## Al4AsP3 (space group P-43m)
DFT-LDA results
softest optical mode frequency at q = 0 (negative if unstable): 116.0 cm⁻¹

## YAlO3 (space group R-3c), (0001)-plane biaxial strain: +1.5%
SevenNet-0+D3(BJ) (machine-learned potential) results
strain energy: 6.318 meV per atom
direction-averaged in-plane stress σip (positive for tension): 6.554 GPa

## ZrSnS4 (space group P3m1)
DFT-LDA results
volume: 21.4 A^3/atom

## Mn4Co4CN (space group P4/mmm), at p = 1.5 GPa
GGA-PBEsol results
largest atomic spin magnetic moment: 2.126 μ_B

## ScGeSe2I (space group I-4m2), (001)-plane biaxial strain: -2.4%
GGA-PBEsol results
volume: 28.4 A^3/atom

## Ga2NP (space group P3m1), at p = 2.5 GPa
GGA-PBEsol results
unit-cell parameter a: 3.475 Å
c-axis length: 5.808 Å
crystallographic density Dx: 5.043 g/cm^3
mean nearest-neighbor separation: 2.051 Å
shortest N–X distance (X in the first shell): 1.945 Å
longest N–X distance (X = first-shell neighbor): 2.076 Å

## wurtzite InP (space group P63mc), (0001)-plane biaxial strain: -2%
HSE03 results
theoretical band gap Eg: 1.41 eV
lab value: InP (P63mc): band gap = 1.42 eV (nanostructure, 300 K, photoluminescence)

## ZrGeO4 (space group P321), at p = 0.5 GPa
SCAN results
remark: doubtful
reciprocal of the direction-averaged inverse hole effective mass: 6.176 m0